NaLaAl3Si5 in P3m1
functional: r2SCAN
calculated band-gap energy: 0.00 eV

YNiGa2 in Cmcm
functional: LDA
incompressibility: 112 GPa

Rb2KAg9Au6 in Pnma
functional: r2SCAN
magnetic moment per atom: 0.00 μB/atom

rock-salt ZrN in Fm-3m
functional: r2SCAN
minimum over directions of the r2SCAN phonon-limited resistivity ρ at 300 K: 14.45 μΩ-cm
ρ_max/ρ_min over crystal directions in r2SCAN: 1.00
Ziman resistivity ρ_e-ph at T = 77 K: 1.39 μΩ-cm
r2SCAN phonon-limited TCR at 300 K: 0.421 % per K
electron transport lifetime τ_tr at 300 K (Drude model, r2SCAN): 4.3 fs
unscreened plasma frequency ω_p from the r²SCAN functional: 8.90 eV
lab value: ZrN (Fm-3m): plasma energy 8.07 eV (film, 295 K, Drude-Lorentz fit to published optical spectra)

(10-10) W2ReC3 surface in P-62c
functional: PBEsol
electron work function: 4.94 eV

Y8Cu7MgO20 in P1
functional: harmonic phonons (r2SCAN+U, with PBEsol+U's Born charges)
lowest optical phonon frequency at Γ from r2SCAN+U (negative if imaginary): 69 1/cm
r²SCAN+U mean phonon frequency ⟨ω⟩: 319 1/cm
E_ZPE (r²SCAN+U): 59.4 meV per atom
phonon ω_max (r2SCAN+U): 649 1/cm
1D u_rms(Mg) at 0 K (r2SCAN+U): 0.0504 Å
average force constant of magnesium (r²SCAN+U): 175 N/m

RbGaS2 in C2/c
functional: HSE06
calculated band-gap energy: 3.75 eV

AgPdCrO4 in P4122
functional: r2SCAN+U
crystallographic density D_x: 6.58 g cm⁻³
energy above the lowest-energy combination of other phases: 46 meV per atom